Calculated properties

HSE gives Ru4ZrGe3 (space group Im-3m) a calculated E_gap of 0.00 eV. HSE gives Sr2CaZr3N6 (space group C2/m) a calculated E_gap of 1.26 eV. M06-SX predicts that GaAl2N3 (space group P63mc) (at 16 GPa) has a calculated E_gap of 5.60 eV. Experimentally, GaAl2N3 (alloy, P63mc) has a band gap of 4.87 eV (film, optical transmittance and reflectance). N12 gives BaCu (space group Cmcm) a calculated E_gap of 0.00 eV. WC gives HfVAl (space group P4/nmm) a calculated E_gap of 0.00 eV. LDA gives CoTe2 (space group Pnnm) a calculated E_gap of 0.00 eV. Experiment gives it a band gap of 0 eV (a metal, no gap). SCAN+rVV10 gives In3GaAl2N6 (space group P3m1) a calculated E_gap of 0.77 eV. v2-sregTM predicts that SrMoO4 (space group P4/nbm) has a calculated E_gap of 3.32 eV. LDA gives PtGa (space group P63/mmc) (on the lattice of PtSn) a calculated E_gap of 0.00 eV. As measured, unstrained PtGa (B20, P213) has a band gap of 0 eV (a metal, no gap). vdW-DF-cx gives PtPdNi4 (space group F-43m) (using the MnPdNi4 cell parameters) a calculated E_gap of 0.00 eV. DD-RSH-CAM predicts that CaYAgSSe2 (space group Cmcm) has a calculated E_gap of 2.61 eV. HSE gives In4GaNAs4 (space group I-4) a calculated E_gap of 0.34 eV. DD-r²SCANH gives zinc-blende SrO (space group F-43m) a calculated E_gap of 5.30 eV. In the lab, SrO (Fm-3m) shows a band gap of 5.8 eV. r²SCAN predicts that Cu3Ni (space group P63/mmc) has a calculated E_gap of 0.00 eV. As measured, Cu0.75Ni0.25 (alloy, Fm-3m) has a band gap of 0 eV (metallic, no gap). r²SCAN predicts that Pd4Au (space group C2/m) has a calculated E_gap of 0.00 eV. sX-LDA gives wurtzite InAs (space group P63mc) (-4.5% (0001) biaxial strain) (remark: doubtful: the gap is so narrow that the bands may be crossed or inverted) a calculated E_gap of 0.09 eV. Experimentally, InAs (wurtzite, P63mc) has a band gap of 0.44 eV (nanostructure, 300 K, polarized photocurrent spectroscopy). HSE predicts that Li3VO4 (space group C2/m) (using the Li3TaO4 cell parameters) has a calculated E_gap of 2.79 eV. In experiments on unstrained Li3VO4 (Pmn21), the optical gap is 3.87 eV (single crystal, UV-visible transmission edge). r²SCAN gives Ti2Se (space group P63/mmc) (using the Ti2Te cell parameters) a calculated E_gap of 0.00 eV. HSE predicts that Pb2HgSn3Se6 (space group C2/m) ([010] axis strained uniaxially by -3%) has a calculated E_gap of 0.36 eV. HSE gives BaZnCO3F2 (space group P63/m) a calculated E_gap of 7.15 eV. GW (G0W0@HSE06) predicts that HP3-SiS2 has a calculated E_gap of 4.86 eV. LDA predicts that MnSnF6 (space group R-3) (remark: not the ground state) has a calculated E_gap of 1.06 eV. HSE predicts that Tl2SnZn2Te4 (space group C2/m) has a calculated E_gap of 0.86 eV. r²SCAN gives Ba4PoTe3 (space group Pm-3m) a calculated E_gap of 1.95 eV. HSE03 predicts that SrLa2Cu (space group P4mm) has a calculated E_gap of 0.00 eV. GGA-PBEsol gives RbScTe2 (space group P63/mmc) (+0.8% (0001) biaxial strain) a calculated E_gap of 0.81 eV. HSE predicts that Rh3Al5 (space group P4mm) (using the Ag3Al5 cell parameters) has a calculated E_gap of 0.00 eV. GW (G0W0@r²SCAN) gives MgZn2Te3 (space group P31m) a calculated E_gap of 2.59 eV. HSE gives Au2CaSiS4 (space group Pmn21) a calculated E_gap of 2.83 eV. HSE predicts that KCa2InCl6 (space group R3) has a calculated E_gap of 4.68 eV. HISS gives MgZnTe2 (space group I-42d) a calculated E_gap of 3.11 eV. r²SCAN gives Hf3Ti2In (space group Cmmm) (at 1.5 GPa) a calculated E_gap of 0.00 eV.